GW (G0W0 from HSE06) predicts that Ag3SbSe4 in I-42m has a quasiparticle renormalization factor Z at the VBM of 0.72 and a renormalisation factor Z at the conduction-band minimum of 0.74. GW (G0W0 from r²SCAN) gives Cu2HgSiSe3S in Cm a quasiparticle renormalization factor Z at the VBM of 0.67 and a renormalisation factor Z at the conduction-band minimum of 0.72. GW (G0W0 from r²SCAN) gives Ag3SbS4 in Pmn21 a quasiparticle renormalization factor Z at the VBM of 0.73 and a renormalisation factor Z at the conduction-band minimum of 0.76. GW (G0W0 from r²SCAN) predicts that La4Zr3O12 in P-1 has a quasiparticle renormalization factor Z at the VBM of 0.76 and a renormalisation factor Z at the conduction-band minimum of 0.81. GW (G0W0 from r²SCAN) gives AgBi3O6 in P2/m a quasiparticle renormalization factor Z at the VBM of 0.72 and a renormalisation factor Z at the conduction-band minimum of 0.73. GW (G0W0 from HSE06) gives AgCd2AlO4 in I-42m a quasiparticle renormalization factor Z at the VBM of 0.78 and a renormalisation factor Z at the conduction-band minimum of 0.84. GW (G0W0 from r²SCAN) gives Cu6NbVSe8 in P-42m a quasiparticle renormalization factor Z at the VBM of 0.71, a renormalisation factor Z at the conduction-band minimum of 0.68 and a calculated band gap including spin-orbit coupling of 1.63 eV. GW (G0W0 from HSE06) predicts that BiCuOTe in P4/nmm has a quasiparticle renormalization factor Z at the VBM of 0.77 and a renormalisation factor Z at the conduction-band minimum of 0.79. GW (G0W0 from r²SCAN) gives La4Cu4O4Se3S in P4mm a quasiparticle renormalization factor Z at the VBM of 0.74 and a renormalisation factor Z at the conduction-band minimum of 0.80. GW (G0W0 from r²SCAN) predicts that Ag2InGaTe2Se2 in C2 has a quasiparticle renormalization factor Z at the VBM of 0.74 and a renormalisation factor Z at the conduction-band minimum of 0.77. GW (G0W0 from r²SCAN) gives LaGeBO5 in P31 a quasiparticle renormalization factor Z at the VBM of 0.80 and a renormalisation factor Z at the conduction-band minimum of 0.84. GW (G0W0 from r²SCAN) predicts that CuPN2 in I-42d has a quasiparticle renormalization factor Z at the VBM of 0.71 and a renormalisation factor Z at the conduction-band minimum of 0.80. GW (G0W0 from r²SCAN) predicts that delafossite-type CuTaN2 has a quasiparticle renormalization factor Z at the VBM of 0.71 and a renormalisation factor Z at the conduction-band minimum of 0.77. GW (G0W0 from r²SCAN) gives RuSe2 in Pa-3 a quasiparticle renormalization factor Z at the VBM of 0.73 and a renormalisation factor Z at the conduction-band minimum of 0.79. GW (G0W0 from r²SCAN) gives Ba8HfTi7O24 in I4mm a quasiparticle renormalization factor Z at the VBM of 0.73, a renormalisation factor Z at the conduction-band minimum of 0.74 and a calculated band gap including spin-orbit coupling of 3.60 eV. GW (G0W0 from r²SCAN) gives BaAu2S2 in I41/amd a quasiparticle renormalization factor Z at the VBM of 0.77, a renormalisation factor Z at the conduction-band minimum of 0.81, a calculated band gap including spin-orbit coupling of 2.78 eV and a calculated Eg^dir (with SOC) of 2.81 eV. When it is measured, the band gap is 2.49 eV. GW (G0W0 from HSE06) gives Na2Cu2ZrS4 in C2/m a quasiparticle renormalization factor Z at the VBM of 0.75 and a renormalisation factor Z at the conduction-band minimum of 0.78. GW (G0W0 from r²SCAN) gives AgGaSeS in I212121 a quasiparticle renormalization factor Z at the VBM of 0.76 and a renormalisation factor Z at the conduction-band minimum of 0.80. GW (G0W0 from r²SCAN) predicts that La2Ag2Ti3O10 in I4/mmm has a quasiparticle renormalization factor Z at the VBM of 0.75 and a renormalisation factor Z at the conduction-band minimum of 0.81. GW (G0W0 from r²SCAN) gives CuCd2InS4 in I-42m a quasiparticle renormalization factor Z at the VBM of 0.69 and a renormalisation factor Z at the conduction-band minimum of 0.79. GW (G0W0 from HSE06) predicts that Cu2BeSnTe4 in I-4 has a quasiparticle renormalization factor Z at the VBM of 0.77 and a renormalisation factor Z at the conduction-band minimum of 0.79. GW (G0W0 from HSE06) predicts that Cu2CdSnSe2S2 in C2 has a quasiparticle renormalization factor Z at the VBM of 0.73 and a renormalisation factor Z at the conduction-band minimum of 0.78. GW (G0W0 from r²SCAN) predicts that CuBS2 in I-42d has a quasiparticle renormalization factor Z at the VBM of 0.74 and a renormalisation factor Z at the conduction-band minimum of 0.80. GW (G0W0 from r²SCAN) gives AgCu2PS4 in I-42m a quasiparticle renormalization factor Z at the VBM of 0.72 and a renormalisation factor Z at the conduction-band minimum of 0.78. GW (G0W0 from r²SCAN) predicts that Cu2GaAlS4 in I-4 has a quasiparticle renormalization factor Z at the VBM of 0.72 and a renormalisation factor Z at the conduction-band minimum of 0.79. GW (G0W0 from HSE06) predicts that AgCdInSe3 in Cm has a quasiparticle renormalization factor Z at the VBM of 0.78 and a renormalisation factor Z at the conduction-band minimum of 0.81. GW (G0W0 from r²SCAN) predicts that AgNbO(SeO3)2 in Cmcm has a quasiparticle renormalization factor Z at the VBM of 0.75 and a renormalisation factor Z at the conduction-band minimum of 0.77.